Calculated properties

crystal & space group & system & lab value & method & remark & result \\
\hline
N2ZnZr & I4_1/amd & - & - & r2SCAN & - & formation energy -1.05 eV/atom \\
olivine-type Mn2S4Si & Pnma & - & - & r2SCAN & - & formation energy -0.98 eV/atom \\
BiGdO3 & R-3 & - & - & r2SCAN & not an altermagnet & spin polarisation of a current along its best direction 0.00 %; largest altermagnetic splitting 0.00 eV; mean altermagnetic splitting 0.000 eV \\
K2NiF4-type potassium tetrafluorocobaltate(II) & - & - & - & r2SCAN & - & formation energy -2.72 eV/atom \\
C3Ga2Hf5 & R-3m & - & - & r2SCAN & - & density 11.45 g/cm³; energy above competing phases 9 meV/atom; cohesive energy 6.94 eV/atom; states at Fermi level 0.23 per eV per atom \\
InScTe3 & R3m & - & - & r2SCAN & - & formation energy -0.94 eV/atom \\
monoclinic LiO2Y & - & - & volume 12.87 Å³/atom (diffraction) & HSE06 & - & volume 12.9 Å³/atom \\
AgLi3Se2(120) surface & Ibam & - & - & r2SCAN & - & surface energy 0.46 J/m2 \\
Sb2Se2S & R-3m & (0001) surface & - & r2SCAN+rVV10 & - & ionization potential 5.41 eV \\
ZrVF6 & Fm-3m & - & volume 16.74 Å³/atom (diffraction) & r2SCAN & - & volume 16.9 Å³/atom \\
Magnéli phase O9V5 & - & - & - & r2SCAN & - & shear modulus 97 GPa; Young's modulus 252 GPa \\
Ti2NbC3 & Immm & - & - & PBEsol+DMFT at 600 K with a fixed double counting, paramagnetic & - & paramagnet's gap by DMFT 0.0 eV; mass enhancement by DMFT 1.07; electronic heat capacity coefficient γ by DMFT, per formula unit 4.4 mJ/(mol K²); largest instantaneous local moment along one axis by DMFT 1.64 μB; paramagnet's largest lasting local moment along one axis by DMFT 0.02 μB \\